CdI2-type NiO2 | r2SCAN+U+rVV10 | pressure coefficient of the band gap dE_g/dP: -73.6 meV/GPa | theoretical band gap volume deformation potential: 3.17 eV | theoretical change in the smallest direct energy gap per unit volumetric strain: 2.56 eV | incompressibility K: 43.1 GPa
Y2Si(PO4)2(P2O7) [P21212] | DFT (r2SCAN) | pressure coefficient of the band gap dE_g/dP: 54.0 meV/GPa | theoretical band gap volume deformation potential: -2.53 eV | incompressibility K: 46.9 GPa
KBrF4 [I4/mcm, #140] | DFT (r2SCAN) | pressure coefficient of the band gap dE_g/dP: -3.8 meV/GPa | theoretical band gap volume deformation potential: 0.09 eV | theoretical change in the smallest direct energy gap per unit volumetric strain: -0.11 eV | incompressibility K: 24.4 GPa
C6H14CuN4O12 [P-1, #2] | r2SCAN+rVV10 | pressure coefficient of the band gap dE_g/dP: 18.5 meV/GPa | theoretical band gap volume deformation potential: -0.30 eV | theoretical change in the smallest direct energy gap per unit volumetric strain: -0.34 eV | incompressibility K: 16.4 GPa
CuClF10 [P2_1/c, #14] | r2SCAN+rVV10 | pressure coefficient of the band gap dE_g/dP: -13.6 meV/GPa | theoretical band gap volume deformation potential: 0.21 eV | theoretical change in the smallest direct energy gap per unit volumetric strain: -0.38 eV | incompressibility K: 15.8 GPa
layered RhLiO2 | DFT (r2SCAN) | pressure coefficient of the band gap dE_g/dP: 13.3 meV/GPa | theoretical band gap volume deformation potential: -1.71 eV | theoretical change in the smallest direct energy gap per unit volumetric strain: -1.39 eV | incompressibility K: 129 GPa
MgCaSrBaSi2O8 [P3m1, #156] | DFT (r2SCAN) | pressure coefficient of the band gap dE_g/dP: 59.6 meV/GPa | theoretical band gap volume deformation potential: -6.68 eV | theoretical change in the smallest direct energy gap per unit volumetric strain: -5.79 eV | incompressibility K: 112 GPa
RhMgAsO6 [P-31c, #163] | DFT (r2SCAN) | pressure coefficient of the band gap dE_g/dP: -2.6 meV/GPa | theoretical band gap volume deformation potential: 0.35 eV | theoretical change in the smallest direct energy gap per unit volumetric strain: 0.76 eV | slope of ln(magnetic moment) vs. ln(volume): 0.43 | incompressibility K: 131 GPa
Sr2SiS8O28 [P2_1/c, #14] | DFT (r2SCAN) | pressure coefficient of the band gap dE_g/dP: 68.6 meV/GPa | theoretical band gap volume deformation potential: -1.60 eV | theoretical change in the smallest direct energy gap per unit volumetric strain: -1.60 eV | incompressibility K: 23.3 GPa
Ag2SrSe2 [R-3m, #166] | DFT (r2SCAN) | pressure coefficient of the band gap dE_g/dP: 7.8 meV/GPa | theoretical band gap volume deformation potential: -0.40 eV | theoretical change in the smallest direct energy gap per unit volumetric strain: -0.40 eV | incompressibility K: 51.6 GPa
delta-Ga2O3 | DFT (r2SCAN) | pressure coefficient of the band gap dE_g/dP: 40.3 meV/GPa | theoretical band gap volume deformation potential: -8.58 eV | theoretical change in the smallest direct energy gap per unit volumetric strain: -8.77 eV | incompressibility K: 213 GPa; vs lab value: Ga2O3 (C2/m): bulk modulus = 182.6 GPa (single crystal, resonant ultrasound spectroscopy)
Mg5TeSe4 [P3m1] | r2SCAN+rVV10 | pressure coefficient of the band gap dE_g/dP: 41.9 meV/GPa | theoretical band gap volume deformation potential: -1.99 eV | theoretical change in the smallest direct energy gap per unit volumetric strain: -1.99 eV | incompressibility K: 47.5 GPa
FeS2O8 [P1, #1] | r2SCAN+U | pressure coefficient of the band gap dE_g/dP: 10.4 meV/GPa | theoretical band gap volume deformation potential: -0.33 eV | theoretical change in the smallest direct energy gap per unit volumetric strain: -0.32 eV | slope of ln(magnetic moment) vs. ln(volume): 0.21 | incompressibility K: 31.4 GPa
AgCoS2O8 [P-1, #2] | r2SCAN+U | pressure coefficient of the band gap dE_g/dP: -34.8 meV/GPa | theoretical band gap volume deformation potential: 1.32 eV | theoretical change in the smallest direct energy gap per unit volumetric strain: 1.46 eV | slope of ln(magnetic moment) vs. ln(volume): 0.01 | incompressibility K: 37.9 GPa
(NH4)2TiF5 [Pnma] | r2SCAN+U+rVV10 | pressure coefficient of the band gap dE_g/dP: -7.5 meV/GPa | theoretical band gap volume deformation potential: 0.31 eV | theoretical change in the smallest direct energy gap per unit volumetric strain: 0.31 eV | slope of ln(magnetic moment) vs. ln(volume): 0.02 | incompressibility K: 40.9 GPa
Ti2ThO6 [C2/c, #15] | DFT (r2SCAN) | pressure coefficient of the band gap dE_g/dP: 9.4 meV/GPa | theoretical band gap volume deformation potential: -1.58 eV | theoretical change in the smallest direct energy gap per unit volumetric strain: -1.10 eV | incompressibility K: 168 GPa
TaWSe4 [Pm] | r2SCAN+rVV10 | pressure coefficient of the band gap dE_g/dP: -45.4 meV/GPa | theoretical band gap volume deformation potential: 1.77 eV | theoretical change in the smallest direct energy gap per unit volumetric strain: 0.93 eV | slope of ln(magnetic moment) vs. ln(volume): 2.04 | incompressibility K: 38.9 GPa
YCrWO6 [P-31c] | r2SCAN+U | pressure coefficient of the band gap dE_g/dP: -8.1 meV/GPa | theoretical band gap volume deformation potential: 1.30 eV | theoretical change in the smallest direct energy gap per unit volumetric strain: 1.64 eV | slope of ln(magnetic moment) vs. ln(volume): 0.11 | incompressibility K: 161 GPa
BiAlSe3 [Ama2] | r2SCAN+rVV10 | pressure coefficient of the band gap dE_g/dP: -71.1 meV/GPa | theoretical band gap volume deformation potential: 1.53 eV | theoretical change in the smallest direct energy gap per unit volumetric strain: 4.16 eV | incompressibility K: 21.5 GPa
V2ZrMgO6 [P1, #1] | r2SCAN+U | pressure coefficient of the band gap dE_g/dP: -8.0 meV/GPa | theoretical band gap volume deformation potential: 1.48 eV | theoretical change in the smallest direct energy gap per unit volumetric strain: 1.56 eV | slope of ln(magnetic moment) vs. ln(volume): 0.24 | incompressibility K: 185 GPa
Sr(IO3)2·H2O [C2/c, #15] | DFT (r2SCAN) | pressure coefficient of the band gap dE_g/dP: -21.3 meV/GPa | theoretical band gap volume deformation potential: 0.68 eV | theoretical change in the smallest direct energy gap per unit volumetric strain: 1.39 eV | incompressibility K: 31.8 GPa
MgHg4Te5 [I-4m2] | r2SCAN+rVV10 | pressure coefficient of the band gap dE_g/dP: 58.7 meV/GPa | theoretical band gap volume deformation potential: -2.47 eV | theoretical change in the smallest direct energy gap per unit volumetric strain: -2.47 eV | incompressibility K: 42.0 GPa
SrSeO3 [Pnma, #62] | DFT (r2SCAN) | pressure coefficient of the band gap dE_g/dP: -7.0 meV/GPa | theoretical band gap volume deformation potential: 0.39 eV | theoretical change in the smallest direct energy gap per unit volumetric strain: 0.61 eV | incompressibility K: 55.4 GPa
WMo3Se4S4 [P3m1] | r2SCAN+rVV10 | pressure coefficient of the band gap dE_g/dP: -23.8 meV/GPa | theoretical band gap volume deformation potential: 0.95 eV | theoretical change in the smallest direct energy gap per unit volumetric strain: -1.34 eV | incompressibility K: 39.9 GPa